{"compound": "Cs2ZrF6", "space_group": "P-3m1", "experiment": "volume = 19.81 Å³/atom (diffraction)", "method": "r²SCAN", "volume per atom [Å³ per atom]": 19.6}
{"compound": "ZrMgS2", "space_group": "P4/mmm", "method": "r2SCAN, for the best-conducting or the mean polarisation", "first plasmon energy E_p (best-conducting or mean polarisation) [eV]": 2.98}
{"compound": "PtNiTe2", "space_group": "R3m", "method": "r2SCAN+rVV10", "ω_p (maximum over directions) [eV]": 5.35, "average in-plane plasma frequency [eV]": 5.35}
{"compound": "Mg2Er", "space_group": "P6_3/mmc", "method": "PBEsol, quasi-harmonic to first order", "average linear thermal expansion coefficient at 300 K (PBEsol) [ppm/°C]": 16.5, "mean linear CTE (300–1000 K, PBEsol) [ppm/°C]": 17.3, "mode-averaged Grüneisen parameter at 300 K calculated with the PBEsol functional": 1.36, "PBEsol temperature derivative of pressure at constant volume at 300 K [MPa/K]": 2.21}
{"compound": "CsBrCl4", "space_group": "C2/m", "method": "r2SCAN+rVV10", "volume per atom [Å³ per atom]": 31.8}
{"compound": "HgTl3Bi", "space_group": "I4mm", "method": "r2SCAN+rVV10", "volume per atom [Å³ per atom]": 29.0}
{"compound": "WLiO4H", "space_group": "P2_1/c", "method": "a learned potential, harmonic, on a structure that the potential relaxed and DFT didn't", "frequency of the softest zone-centre optic mode with a machine-learning interatomic potential (negative when imaginary) [cm⁻¹]": 37, "ω_max(Γ) (MLIP, no LO-TO splitting) [cm⁻¹]": 3665, "lowest cell-doubling zone-boundary phonon frequency (MLIP, imaginary modes shown as negative) [cm⁻¹]": 23, "largest imaginary phonon frequency from a machine-learning potential (given as negative, 0 if none) [cm⁻¹]": 0, "upper limit of the phonon spectrum predicted by an ML potential [cm⁻¹]": 3667, "MLIP-predicted mean phonon wavenumber [cm⁻¹]": 585}
{"compound": "rock-salt PbPo", "experiment": "density = 9.6 g/cm³ (halite)", "method": "r2SCAN+rVV10", "mass density [g/cm^3]": 9.54, "energy relative to competing phases [meV/atom]": -143, "cohesive energy per atom [eV/atom]": 3.11}
{"compound": "TiPd2", "space_group": "I4/mmm", "method": "r²SCAN", "magnetization M [μ_B/atom]": 0.00}
{"compound": "CsCl-type MgY", "method": "r²SCAN", "mass density [g/cm^3]": 3.38, "energy relative to competing phases [meV/atom]": -24, "D(E_F) [per eV per atom]": 1.25}
{"compound": "BiAgP2S6", "space_group": "P2_1", "experiment": "BiAgP2S6 (P-1): band gap = 1.7 eV (powder, 295 K, diffuse reflectance)", "method": "HSE06", "calculated smallest direct gap [eV]": 2.39}
{"compound": "Cu8KSe8", "space_group": "I4/mmm", "method": "r2SCAN+rVV10, from the optical spectrum", "plasma frequency of the conduction electrons [eV]": 3.46}
{"compound": "Ni5Pr", "space_group": "P6/mmm", "experiment": "formation enthalpy = -161 kJ/mol (298 K, aluminium solution calorimetry)", "method": "r²SCAN", "E_form [eV/atom]": -0.23}
{"compound": "Cs2PoSeS", "space_group": "Imm2", "method": "HSE06", "calculated smallest direct gap [eV]": 1.26, "calculated energy gap including spin-orbit interaction [eV]": 1.53}
{"compound": "W3O6(BO3)2", "space_group": "Cm", "method": "r²SCAN", "mass density [g/cm^3]": 5.42, "energy relative to competing phases [meV/atom]": 40, "cohesive energy per atom [eV/atom]": 6.48}
{"compound": "HfIn2F6", "space_group": "P-3m1", "method": "r2SCAN+rVV10", "volume per atom [Å³ per atom]": 17.3}
{"compound": "SrSb2O2S2", "space_group": "P-1", "method": "r2SCAN+rVV10", "volume per atom [Å³ per atom]": 20.6}
{"compound": "PtK2H6", "space_group": "Fm-3m", "method": "r²SCAN", "maximum zone-center phonon frequency without the nonanalytic correction [cm⁻¹]": 2136, "min. optical phonon freq. [cm⁻¹]": 115, "ν(H) for oscillation in unison with its own images [cm⁻¹]": 1285}
{"compound": "In2CuS3Cl", "space_group": "R-3m", "method": "r²SCAN", "magnetization M [μ_B/atom]": 0.00}
{"compound": "Cs2LiNbO4", "space_group": "Cmc21", "method": "r2SCAN+rVV10", "volume per atom [Å³ per atom]": 19.8}
{"compound": "Os3TcZr4", "space_group": "P4/mmm", "method": "r²SCAN", "E_form [eV/atom]": -0.59}
{"compound": "PtGeS3", "space_group": "Pmma", "method": "HSE06+D3", "calculated energy gap including spin-orbit interaction [eV]": 1.51, "energy relative to competing phases [meV/atom]": 43}
{"compound": "Mg6PdPt", "space_group": "P-6m2", "method": "r²SCAN", "mass density [g/cm^3]": 4.85, "cohesive energy per atom [eV/atom]": 3.00, "D(E_F) [per eV per atom]": 0.467}
{"compound": "SrGaHfN3", "space_group": "Cmcm", "method": "r2SCAN+rVV10", "calculated smallest direct gap [eV]": 2.16}
{"compound": "AlRbCs2F6", "space_group": "Fm-3m", "method": "r²SCAN", "mass density [g/cm^3]": 4.44, "energy relative to competing phases [meV/atom]": -20, "cohesive energy per atom [eV/atom]": 4.54}
{"compound": "TiGa3ZnN5", "space_group": "C222_1", "method": "r²SCAN", "magnetization M [μ_B/atom]": 0.00}
{"compound": "rock-salt YS", "method": "GGA-PBEsol", "isochoric thermal pressure coefficient γ_V at 300 K calculated with PBEsol [MPa/K]": 3.36, "magnitude of the PBEsol isochoric thermal pressure coefficient γ_V at 300 K [MPa/K]": 3.36}
{"compound": "Cs8Hf4AsF21", "space_group": "P321", "method": "r²SCAN", "magnetization M [μ_B/atom]": 0.00}
{"compound": "Sn3Zr6HfB8", "space_group": "P-6m2", "method": "GGA-PBEsol", "mass density [g/cm^3]": 7.75, "D(E_F) [per eV per atom]": 0.20}
{"compound": "SnRuTi2", "space_group": "Fm-3m", "method": "GGA-PBE", "calculated energy gap [eV]": 0.00}
{"compound": "In3LuSr2O8", "space_group": "Pmn2_1", "method": "r²SCAN", "volume per atom [Å³ per atom]": 13.5}
{"compound": "CaCd2", "space_group": "P63/mmc", "method": "isotropic Eliashberg theory in PBEsol", "isotropic Migdal–Eliashberg critical temperature [K]": 0.0}